Calculated properties

compound & space group & system & theory & remark & total magnetic moment per atom [μB/atom] & measured \\
\hline
CoCu & Imma & - & DFT-PBE & - & 0.81 & - \\
VZrSe$_{4}$ (vanadium zirconium selenide) & P-6m2 & constrained to the VReSe$_{4}$ lattice & vdW-DF2 & - & 0.15 & - \\
intermetallic ScNiBi & F-43m & constrained to the YNiBi lattice & hybrid DFT (HSE06) & - & 0.00 & - \\
intermetallic Fe$_{2}$Co$_{2}$Pd$_{3}$Ni & P2/m & biaxially strained by -1.6% in the (001) plane & DFT-PBE & - & 1.40 & - \\
Mn2GaAl2Si & P4mm & - & DFT (LDA) & - & 0.60 & - \\
alpha-TiCl$_{3}$ & - & - & DFT (LDA) & - & 0.25 & - \\
TiWCN & P3m1 & under uniaxial strain of -2% in the [0001] direction & DFT-PBEsol & - & 0.00 & - \\
CoPdGe (cobalt palladium germanide) & P4/nmm & constrained to the TiPdGe lattice & DFT-PBEsol & - & 0.24 & - \\
FeNbSe4 & P-6m2 & +2.4% biaxial strain in the (0001) plane, other dimensions held & DFT (LDA) & - & 0.25 & - \\
intermetallic GdFe$_{4}$Al$_{8}$ & I4/mmm & biaxially strained by -1.6% in the (001) plane & DFT (r2SCAN) & - & 1.05 & - \\
Fe2PtPd9 & P4/mmm & - & RPBE & - & 0.78 & - \\
intermetallic CoNiAl & Cm & biaxially strained by +2% in the (001) plane & DFT (LDA) & - & 0.17 & - \\
Mo2Co & Fm-3m & - & MS2 & not the ground state; doubtful & 0.50 & - \\
intermetallic Mg$_{2}$LaNi$_{9}$ & R-3m & - & optB88-vdW & doubtful & 0.14 & - \\
Cs$_{2}$FeGaS$_{4}$ (cesium iron gallium sulfide) & C2 & biaxially strained by -1.5% in the (001) plane & DFT (LDA) & - & 0.00 & - \\
VW$_{2}$MoSe$_{8}$ (vanadium tungsten molybdenum selenide) & P3m1 & - & DFT-PBE & - & 0.07 & - \\
ZrVSe$_{2}$Te$_{2}$ & - & freestanding sheet & PW91 & - & 0.22 & - \\
Ni2GeO4 & Fd-3m & +1.5% biaxial strain in the (001) plane, other dimensions held & DFT (LDA) & - & 0.57 & - \\
L12 Fe$_{3}$Ga & Pm-3m & - & WC & - & 1.75 & - \\
Cu$_{2}$Bi$_{2}$Cr$_{2}$O$_{9}$ (copper bismuth chromium oxide) & P2$_{1}$/c & - & PBE+U & - & 0.00 & - \\
MnCl$_{2}$ (manganese chloride) & Fm-3m & - & PBE+D2 & not the ground state & 1.67 & - \\
NiS & Fm-3m & +1.5% uniaxial strain along [111] & DFT (LDA) & - & 0.00 & - \\
intermetallic MnFe$_{2}$Sn & P4/mmm & constrained to the MnFe$_{2}$Al lattice & rVV10 & - & 0.24 & unstrained MnFe2Sn (P63/mmc): saturation moment per atom 1.468 μB (polycrystal, 10 K) \\
LiMn$_{2}$N$_{2}$F$_{2}$ & Cm & biaxially strained by +1% in the (001) plane & PBE+U & not the ground state & 1.00 & - \\